Calculated properties

| compound | space group | experiment | theory | remark | result |
|---|---|---|---|---|---|
| Sr2PbO4-type cadmium stannate | - | a = 5.546, b = 9.888, c = 3.193 Å (diffraction, on the paper's own axes) | r2SCAN0 | - | a-axis length 5.542 Å; lattice constant b 9.869 Å; unit-cell edge length c 3.174 Å |
| NaYTe4O10 | P42/nbc | a = 8.934, c = 13.485 Å (298 K, diffraction) | rVV10 | - | a-axis length 8.989 Å; unit-cell edge length c 13.714 Å |
| cubic nickel diselenide | - | a = 5.96 Å (pyrite) | r2SCAN-L | - | a-axis length 5.953 Å |
| BiTeI (bismuth telluroiodide) | P3m1 | a = 4.336, c = 6.84 Å | AM05 | it relaxed far from the starting structure | a-axis length 4.367 Å; unit-cell edge length c 10.385 Å |
| lanthanum hafnate pyrochlore | - | a = 10.78 Å (pyrochlore) | revTPSS | - | a-axis length 10.774 Å |
| hexagonal lanthanum bromide | - | a = 7.965, c = 4.512 Å | r2SCANh | - | a-axis length 8.069 Å; unit-cell edge length c 4.508 Å |
| B2 rhodium aluminide | - | a = 2.986 Å (CsCl type) | DFT-PBEsol | - | a-axis length 2.972 Å |
| AlB2-type lutetium diboride | - | a = 3.244 Å (AlB2 type) | PBE+D3 | - | a-axis length 3.206 Å; unit-cell edge length c 3.663 Å |